Simulation summary

Crystal, Space group, Case, Theory, Remark, Highest optical phonon frequency at Γ [cm^-1], experiment
gallium phosphide, -, -, r2SCAN, without LO-TO splitting, 368, "highest zone-centre phonon 367 cm⁻¹ (zinc blende, Raman spectroscopy)"
Al3As2Sb, "P3m1, trigonal", -, SevenNet-0+D3(BJ) (machine-learned potential), without LO-TO splitting, 342, -
Si3C5, P-43m, -, rSCAN, without LO-TO splitting, 917, -
Ru2PdIrSi2, P-6m2, -, MACE-MPA-0 (machine-learned potential), without LO-TO splitting, 354, -
B2 nickel monoaluminide, -, -, PBE, without LO-TO splitting, 291, -
Mn2ZrPbO6, R3, -, MACE-MPA-0 (machine-learned potential), without LO-TO splitting, 557, -
MgTl2As2, R-3m, on the lattice of MgAl2As2, PBE, without LO-TO splitting, 272, -
Hg4STe2Se, Pmm2, -, MACE-MPA-0 (machine-learned potential), without LO-TO splitting, 215, -
AlGaO3, "R-3c, rhombohedral", -, MACE-MPA-0 (machine-learned potential), without LO-TO splitting, 671, -
NbO6Sr2Zr, "P4/mmm, tetragonal", -, MACE-MPA-0 (machine-learned potential), without LO-TO splitting, 667, -
InGaAlP3, P3m1, -, PBEsol, without LO-TO splitting, 435, -
Ga2NP, "P-4m2, tetragonal", uniaxial strain ε = -3.6% along [100], PBE, without LO-TO splitting, 497, -